Simulation summary

We ran PET-OMat-S (machine-learned potential) on NbWNiAl3 intermetallic in R3m, no. 160 and found that its V/N is 14.4 Å3/atom.
When barium monoferrite (BaFe2S4) is calculated with SevenNet-l3i5 (machine-learned potential), the V/N is 20.6 Å3/atom.
When Cd2GeSe4 in I-42m, no. 121 (ε_biax = +1.6% in the (001) plane) is calculated with MACE-MPA-0 (machine-learned potential), the V/N is 30.3 Å3/atom.
When Ag2Al2SO3 in Pc, no. 7 is calculated with LDA, the V/N is 13.8 Å3/atom.
When PtGeSi in P-62m, no. 189 is calculated with vdW-DF3-opt1, the V/N is 16.5 Å3/atom.
We ran Stillinger-Weber (force field) on Cd3HgSTe3 in P3m1 and found that its V/N is 31.4 Å3/atom.
We ran rev-vdW-DF2 on BN in Fmm2, no. 42 (at 2 GPa) and found that its V/N is 8.5 Å3/atom. Experiment gives BN (F-43m) at ambient pressure a volume of 5.91 Å³/atom (diffraction).
We ran PBEsol on calcium cadmium oxide (Ca3CdO4) in Pm-3m, no. 221 and found that its V/N is 13.3 Å3/atom.
When titanium nickel palladium germanide (Ti3NiPd2Ge3) in Amm2, no. 38 is calculated with PET-OMat-S (machine-learned potential), the V/N is 15.2 Å3/atom.
When zinc-blende AlP in F-43m (+2.4% uniaxial strain along [111]) is calculated with GFN1-xTB (tight binding), the V/N is 21.8 Å3/atom.
We ran r2SCAN on SbAsN6 in R3, no. 146 (+0.5% uniaxial deformation along [11-20]) and found that its V/N is 11.8 Å3/atom.
When lanthanum aluminum silicide (LaAl2Si2) in P-3m1, no. 164 (ε_biax = +1% in the (0001) plane) is calculated with PBEsol, the V/N is 21.5 Å3/atom.
We ran r2SCANh on calcium indium oxide (CaIn2O4) in Cmcm, no. 63 and found that its V/N is 12.5 Å3/atom.
We ran HSE06 on MoPt3Al2 intermetallic in P4/mmm, no. 123 and found that its V/N is 14.5 Å3/atom.
When Ir2B3 in P63/mmc is calculated with HSE06, the V/N is 10.0 Å3/atom.
When In3Se2S2 in C2/m, no. 12 (ε_biax = -4.5% in the (001) plane) is calculated with r2SCAN+D3(BJ), the V/N is 22.2 Å3/atom.